* tetragonal thallium indium ditelluride: MS2 longitudinal sound velocity 2.44 km/s, transverse sound velocity v_t 1.43 km/s, T_Debye 148 K [lab value: Debye temperature = 148 K (TlSe type)]
* aluminum: PBE longitudinal sound velocity 6.60 km/s, transverse sound velocity v_t 3.32 km/s, T_Debye 435 K [lab value: longitudinal speed of sound = 6.42 km/s (298 K), transverse speed of sound = 3.13 km/s (at 5 MHz), Debye temperature = 428 K (compiled low-temperature limit)]
* perovskite samarium chromite: r²SCAN+D3 longitudinal sound velocity 6.78 km/s, transverse sound velocity v_t 3.71 km/s, T_Debye 549 K
* thulium nickel borocarbide in I4/mmm, no. 139: PBEsol longitudinal sound velocity 6.05 km/s, transverse sound velocity v_t 3.05 km/s, T_Debye 461 K [lab value: TmNi2B2C (phase not stated): Debye temperature = 320 K (1.5 to 400 K, calorimetric, specific heat)]
* gold: PBE longitudinal sound velocity 3.01 km/s, transverse sound velocity v_t 1.01 km/s, T_Debye 130 K [lab value: longitudinal speed of sound = 3280 m/s, or 3.28 km/s (fcc, 293 K), transverse speed of sound = 1200 m/s (293 K, hard drawn), Debye temperature = 162 K (0 K, from elastic constants)]
* rhombohedral Sb in R-3m: vdW-DF-cx longitudinal sound velocity 3.53 km/s, transverse sound velocity v_t 2.12 km/s, T_Debye 212 K [lab value: longitudinal speed of sound = 3.4 km/s (solid, probably near melting point), transverse speed of sound = 1800 m/s (295 K), Debye temperature = 211 K (rhombohedral)]
* Nb3Au in Pm-3n: r²SCAN+D3 longitudinal sound velocity 5.04 km/s, transverse sound velocity v_t 2.50 km/s, T_Debye 314 K [lab value: Debye temperature = 280 K (A15, calorimetric)]
* Br1 Fe1 O5 Te2 in P2_1/c, no. 14: LDA (remark: it relaxed far from the starting structure) longitudinal sound velocity 3.77 km/s, transverse sound velocity v_t 2.07 km/s, T_Debye 273 K